Simulation summary

MACE-MPA-0 (machine-learned potential) run on trigonal Sn2GeSe3 (P-3m1, trigonal) finished: volume = 25.9 Å³/atom
rigid-ion Morse (force field) run on cubic perovskite BTO, -1.2% biaxial strain in the (001) plane finished: volume = 12.7 Å³/atom; vs lab value: unstrained BaTiO3 (Pm-3m): volume = 12.86 Å³/atom (diffraction)
MACE-MPA-0 (machine-learned potential) run on monoclinic RuNiGeSi (Pm, monoclinic), -3% biaxial strain in the (001) plane finished: volume = 13.3 Å³/atom
SevenNet-0 (machine-learned potential) run on cubic WFe2Al (Fm-3m, cubic) (remark: not the ground state) finished: volume = 12.6 Å³/atom
r2SCAN run on gallium(III) phosphide (GaP) finished: volume = 20.6 Å³/atom; vs lab value: volume = 20.24 Å³/atom (diffraction)
PBEsol run on hexagonal Laves phase TaCr2 finished: volume = 13.5 Å³/atom; vs lab value: volume = 14.11 Å³/atom (diffraction)
revPBE+D3(BJ) run on Na3As-type lithium phosphide, +2% biaxial strain in the (0001) plane finished: volume = 13.5 Å³/atom; vs lab value: unstrained Li3P (P63/mmc): volume = 14.63 Å³/atom (167 K, diffraction)
PBEsol run on Pd6GeSi2 (P-62m) finished: volume = 14.2 Å³/atom
MACE-MPA-0 (machine-learned potential) run on orthorhombic SnPbSi2O8 (Pmmm, orthorhombic) finished: volume = 10.7 Å³/atom
PBEsol run on cubic Mg4SnSiO8 (F-43m, cubic) finished: volume = 10.7 Å³/atom
PBEsol run on orthorhombic CeLaZn4 (Imm2, orthorhombic) finished: volume = 20.5 Å³/atom
PBE run on cubic Mn3Fe3C (Fd-3m, cubic) finished: volume = 10.8 Å³/atom